formula; symmetry; case; theory; remark; result; expt.
HfAg8; I4/mmm; -; DFT (r2SCAN); -; heat of formation 0.08 eV per atom; -
ordered Zr0.5Ti1.5CoPb; Pm; -; PET-OMat-S (machine-learned potential); -; mean atomic volume 18.7 Å3/atom; -
C16H8F4I2N2O2; P-1; -; HSE06+D3; -; distance from F to its farthest first-shell neighbor 1.344 Å; -
Cu3AsCl3; Pm; -; DFT (LDA); -; electronic DOS in a window of about ±0.2 eV centered on the Fermi energy 0.122 states/eV per atom; -
CdGeTeO6; P-31m; -1% biaxial strain in the (0001) plane; HSE06+D3(BJ); -; electronic DOS in a window of about ±0.4 eV centered on the Fermi energy 0.441 states/eV per atom; -
HoSH; P-6m2; on the lattice of HoSeH; DFT (PBEsol); -; "mean NN distance 2.420 Å; avg. NN distance at the S site (12 neighbors) 2.902 Å"; -
AgGa2S3Br; Cm; -; PET-MAD-S 1.6 (machine-learned potential); without LO-TO splitting; highest phonon wavenumber at q = 0 (without LO–TO splitting) 361 cm^-1; -
AuIn2; Pnma; -1.6% biaxial strain in the (100) plane; DFT (r2SCAN); -; "E_strain 3.420 meV per atom; average in-plane stress (σxx + σyy)/2 (tensile > 0) -1.466 GPa"; -
Fe5CoPd2Ni2; P4/mmm; -; DFT (LDA); -; "electronic DOS in a window of about ±0.2 eV centered on the Fermi energy 0.976 states/eV per atom; near-EF spin polarization -51.58 %; maximum local spin moment 2.749 μB"; -
Co3Si; P63/mmc; +2% uniaxial strain along [0001]; BEEF-vdW; -; "electronic DOS in a window of about ±0.2 eV centered on the Fermi energy 1.168 states/eV per atom; E_strain 4.956 meV per atom; axial stress under uniaxial loading (tensile positive) 7.673 GPa"; -
FeZn13; C2/m; -; HSE12s; -; theoretical VBM–CBM gap 0.00 eV; -
CsCl-type LaIn; Pm-3m; -; WC; -; mean atomic volume 29.5 Å3/atom; -
W3MoO12; Cm; -; PET-OMAD-S (machine-learned potential); -; lowest ω_opt(Γ) (< 0 if imaginary) -54.71 cm^-1; -
Pb2CoWO6; C2/m; -; DFT (r2SCAN); -; "a-axis length 9.639 Å; cell parameter along the b axis 5.665 Å; c-axis length 5.733 Å; mass density 9.895 g/cm³; mean NN distance 2.078 Å; conventional unit-cell parameter β 126.1 degrees"; b = 5.678 Å (250 K, neutron powder diffraction, on the paper's own axes)
Co2Pd3Fe; Pmm2; -1% uniaxial strain along [001]; EAM (force field); -; "E_strain 0.592 meV per atom; axial stress under uniaxial loading (tensile positive) -1.464 GPa"; -
Ta5Mn4Co; P4/mmm; at 16 GPa; mBEEF; -; "electronic DOS in a window of about ±0.2 eV centered on the Fermi energy 0.295 states/eV per atom; near-EF spin polarization 19.74 %; maximum local spin moment 1.545 μB"; -
CaCuFeGe2; I-4m2; -1.2% biaxial strain in the (001) plane; DFT (PBEsol); not the ground state; magnetic moment per atom 0.41 μB/atom; -
Cu2MnSiSe4; I-42m; -; AK13; -; effective mass of electrons 1.60 m₀; -
In2Cu2BiSb; P-4m2; at 2 GPa; DFT (LDA); doubtful: the k-mesh, or the interpolation on it, may be too coarse; electronic DOS in a window of about ±0.2 eV centered on the Fermi energy 0.472 states/eV per atom; -
Cd3ZnSe3Te; Pmm2; -; DFT (PBEsol); -; heat of formation -0.51 eV per atom; -
Hf2C; P-3m1; -; AM05; -; mean atomic volume 16.1 Å3/atom; -
Ta2Re4Mo; C2/m; -; MACE-MPA-0 (machine-learned potential); -; heat of formation -0.09 eV per atom; -
ordered Sn2CdS1.5Te1.5; Pm; -; DFT (PBEsol); -; heat of formation -0.34 eV per atom; -
ordered CaMg0.5Zn1.5Ag2; P-4m2; -; DFT (PBEsol); without LO-TO splitting; highest phonon wavenumber at q = 0 (without LO–TO splitting) 231 cm^-1; -